DFT results

NiO2 [R-3m] was studied in r²SCAN+U+rVV10, where its highest lattice vibrational frequency equals 705 cm⁻¹, its frequency of the highest longitudinal optical (LO) mode at the Γ point equals 699 cm⁻¹, its first moment of the normalized phonon density of states equals 481 cm⁻¹, its Debye temperature from the first moment of the phonon density of states equals 923 K, its largest frequency gap in the phonon band structure equals 0 cm⁻¹ and its zero-point energy (ZPE) equals 89.5 meV atom⁻¹.

Within r2SCAN meta-GGA, MgAlCrS4 [Imma] is found to have a highest lattice vibrational frequency of 443 cm⁻¹, a frequency of the highest longitudinal optical (LO) mode at the Γ point of 434 cm⁻¹, a first moment of the normalized phonon density of states of 264 cm⁻¹, a Debye temperature from the first moment of the phonon density of states of 506 K, a largest frequency gap in the phonon band structure of 0 cm⁻¹ and a zero-point energy (ZPE) of 49.1 meV atom⁻¹.

Within r2SCAN meta-GGA, KNO2 (potassium nitrite) [Cm] is found to have a highest lattice vibrational frequency of 1361 cm⁻¹, a frequency of the highest longitudinal optical (LO) mode at the Γ point of 1361 cm⁻¹, a first moment of the normalized phonon density of states of 378 cm⁻¹, a Debye temperature from the first moment of the phonon density of states of 725 K, a largest frequency gap in the phonon band structure of 595 cm⁻¹ and a zero-point energy (ZPE) of 70.2 meV atom⁻¹.

Sb2TeS2 [C2/m] was studied in r²SCAN+rVV10, where its highest lattice vibrational frequency equals 322 cm⁻¹ and its frequency of the highest longitudinal optical (LO) mode at the Γ point equals 321 cm⁻¹.

Na3BaSr2Sb3 [Amm2] was studied in r²SCAN+rVV10, where its highest lattice vibrational frequency equals 199 cm⁻¹, its first moment of the normalized phonon density of states equals 113 cm⁻¹, its Debye temperature from the first moment of the phonon density of states equals 216 K, its largest frequency gap in the phonon band structure equals 0 cm⁻¹, its zero-point energy (ZPE) equals 21.0 meV atom⁻¹ and its constant-volume specific heat capacity at 298 K equals 0.292 kJ/(kg K).

When YB6 (Pm-3m) is measured, the Debye temperature is 706 K (CaB6-type cubic, single crystal, calorimetric, low-temperature specific heat). Within r2SCAN meta-GGA, YB6 [Pm-3m] is found to have a highest lattice vibrational frequency of 1346 cm⁻¹, a first moment of the normalized phonon density of states of 607 cm⁻¹, a Debye temperature from the first moment of the phonon density of states of 1165 K, a largest frequency gap in the phonon band structure of 199 cm⁻¹, a zero-point energy (ZPE) of 113.0 meV atom⁻¹ and a constant-volume specific heat capacity at 298 K of 0.614 kJ/(kg K).

Within r²SCAN+rVV10, Sb2TeSe2 [R3m] is found to have a highest lattice vibrational frequency of 195 cm⁻¹, a first moment of the normalized phonon density of states of 101 cm⁻¹, a Debye temperature from the first moment of the phonon density of states of 195 K, a largest frequency gap in the phonon band structure of 0 cm⁻¹, a zero-point energy (ZPE) of 18.9 meV atom⁻¹ and a constant-volume specific heat capacity at 298 K of 0.230 kJ/(kg K).

Na2GeTeO6 [P-31c] was studied in r2SCAN meta-GGA, where its highest lattice vibrational frequency equals 728 cm⁻¹, its frequency of the highest longitudinal optical (LO) mode at the Γ point equals 728 cm⁻¹, its first moment of the normalized phonon density of states equals 385 cm⁻¹, its Debye temperature from the first moment of the phonon density of states equals 738 K, its largest frequency gap in the phonon band structure equals 53 cm⁻¹ and its zero-point energy (ZPE) equals 71.5 meV atom⁻¹.

Within r²SCAN+rVV10, ordered HgTe0.25Se0.75 [Pmn21] (remark: has imaginary modes; may be too low, without LO-TO splitting) is found to have a highest lattice vibrational frequency of 178 cm⁻¹.

BaMg(CO3)2 [R-3c] was studied in r2SCAN meta-GGA, where its highest lattice vibrational frequency equals 1575 cm⁻¹, its frequency of the highest longitudinal optical (LO) mode at the Γ point equals 1575 cm⁻¹, its first moment of the normalized phonon density of states equals 544 cm⁻¹, its Debye temperature from the first moment of the phonon density of states equals 1043 K, its largest frequency gap in the phonon band structure equals 295 cm⁻¹ and its zero-point energy (ZPE) equals 101.1 meV atom⁻¹.

Within r2SCAN meta-GGA, Sc3GaO6 [R-3] is found to have a highest lattice vibrational frequency of 726 cm⁻¹, a frequency of the highest longitudinal optical (LO) mode at the Γ point of 726 cm⁻¹, a first moment of the normalized phonon density of states of 378 cm⁻¹, a Debye temperature from the first moment of the phonon density of states of 725 K, a largest frequency gap in the phonon band structure of 13 cm⁻¹ and a zero-point energy (ZPE) of 70.3 meV atom⁻¹.

As measured, V3Sb2 (Fe3Sn2-type, rhombohedral, R-3m) has a Debye temperature of 237 K (powder, calorimetric, specific heat). V3Sb2 [C2/m] was studied in r2SCAN meta-GGA, where its highest lattice vibrational frequency equals 279 cm⁻¹, its first moment of the normalized phonon density of states equals 177 cm⁻¹, its Debye temperature from the first moment of the phonon density of states equals 340 K, its largest frequency gap in the phonon band structure equals 0 cm⁻¹, its zero-point energy (ZPE) equals 33.0 meV atom⁻¹ and its constant-volume specific heat capacity at 298 K equals 0.294 kJ/(kg K).

BaLaMnTe4 [P21/m] was studied in r²SCAN+rVV10 (remark: has imaginary modes; may be too low, without LO-TO splitting), where its highest lattice vibrational frequency equals 236 cm⁻¹.

Within r²SCAN+U, WO2 (tungsten(IV) oxide) [Fm-3m] is found to have a highest lattice vibrational frequency of 709 cm⁻¹, a first moment of the normalized phonon density of states of 416 cm⁻¹, a Debye temperature from the first moment of the phonon density of states of 797 K, a largest frequency gap in the phonon band structure of 14 cm⁻¹, a zero-point energy (ZPE) of 77.3 meV atom⁻¹ and a constant-volume specific heat capacity at 298 K of 0.245 kJ/(kg K).

Within r²SCAN+rVV10, C10H12S4 [P-1] is found to have a highest lattice vibrational frequency of 3135 cm⁻¹, a frequency of the highest longitudinal optical (LO) mode at the Γ point of 3135 cm⁻¹, a first moment of the normalized phonon density of states of 1090 cm⁻¹, a Debye temperature from the first moment of the phonon density of states of 2091 K, a largest frequency gap in the phonon band structure of 1336 cm⁻¹ and a zero-point energy (ZPE) of 202.7 meV atom⁻¹.

BaSrRhO3 [C2/m] was studied in r2SCAN meta-GGA (remark: may be too low, without LO-TO splitting), where its highest lattice vibrational frequency equals 662 cm⁻¹.

Within r²SCAN+rVV10, ordered Mg0.25Hg0.75S [P-43m] is found to have a highest lattice vibrational frequency of 364 cm⁻¹, a frequency of the highest longitudinal optical (LO) mode at the Γ point of 357 cm⁻¹, a first moment of the normalized phonon density of states of 173 cm⁻¹, a Debye temperature from the first moment of the phonon density of states of 332 K, a largest frequency gap in the phonon band structure of 54 cm⁻¹ and a zero-point energy (ZPE) of 32.2 meV atom⁻¹.

Al5O6(BO3) [Cmc21] was studied in r2SCAN meta-GGA, where its highest lattice vibrational frequency equals 1440 cm⁻¹, its frequency of the highest longitudinal optical (LO) mode at the Γ point equals 1440 cm⁻¹, its first moment of the normalized phonon density of states equals 538 cm⁻¹, its Debye temperature from the first moment of the phonon density of states equals 1032 K, its largest frequency gap in the phonon band structure equals 248 cm⁻¹ and its zero-point energy (ZPE) equals 100.1 meV atom⁻¹.

LiLuF4 [I41/a] was studied in r2SCAN meta-GGA, where its highest lattice vibrational frequency equals 585 cm⁻¹, its frequency of the highest longitudinal optical (LO) mode at the Γ point equals 585 cm⁻¹, its first moment of the normalized phonon density of states equals 292 cm⁻¹, its Debye temperature from the first moment of the phonon density of states equals 559 K, its largest frequency gap in the phonon band structure equals 0 cm⁻¹ and its zero-point energy (ZPE) equals 54.2 meV atom⁻¹.

Within r2SCAN meta-GGA, CaZrRuO6 [P-31c] (remark: may be too low, without LO-TO splitting) is found to have a highest lattice vibrational frequency of 691 cm⁻¹.

CaV2O5 [Pmmn] was studied in r²SCAN+U, where its highest lattice vibrational frequency equals 1010 cm⁻¹, its frequency of the highest longitudinal optical (LO) mode at the Γ point equals 1008 cm⁻¹, its first moment of the normalized phonon density of states equals 395 cm⁻¹, its Debye temperature from the first moment of the phonon density of states equals 757 K, its largest frequency gap in the phonon band structure equals 134 cm⁻¹ and its zero-point energy (ZPE) equals 73.4 meV atom⁻¹.

Cs2Co3S4 [Ibam] was studied in r2SCAN meta-GGA, where its highest lattice vibrational frequency equals 334 cm⁻¹, its frequency of the highest longitudinal optical (LO) mode at the Γ point equals 334 cm⁻¹, its first moment of the normalized phonon density of states equals 173 cm⁻¹, its Debye temperature from the first moment of the phonon density of states equals 332 K, its largest frequency gap in the phonon band structure equals 46 cm⁻¹ and its zero-point energy (ZPE) equals 32.2 meV atom⁻¹.

Within r²SCAN+rVV10, CdIn2Se4 [P-42m] is found to have a highest lattice vibrational frequency of 239 cm⁻¹, a frequency of the highest longitudinal optical (LO) mode at the Γ point of 237 cm⁻¹, a first moment of the normalized phonon density of states of 132 cm⁻¹, a Debye temperature from the first moment of the phonon density of states of 254 K, a largest frequency gap in the phonon band structure of 15 cm⁻¹ and a zero-point energy (ZPE) of 24.6 meV atom⁻¹.

Bi4Ru6O19 [P1] was studied in r2SCAN meta-GGA (remark: has imaginary modes; may be too low, without LO-TO splitting), where its highest lattice vibrational frequency equals 745 cm⁻¹.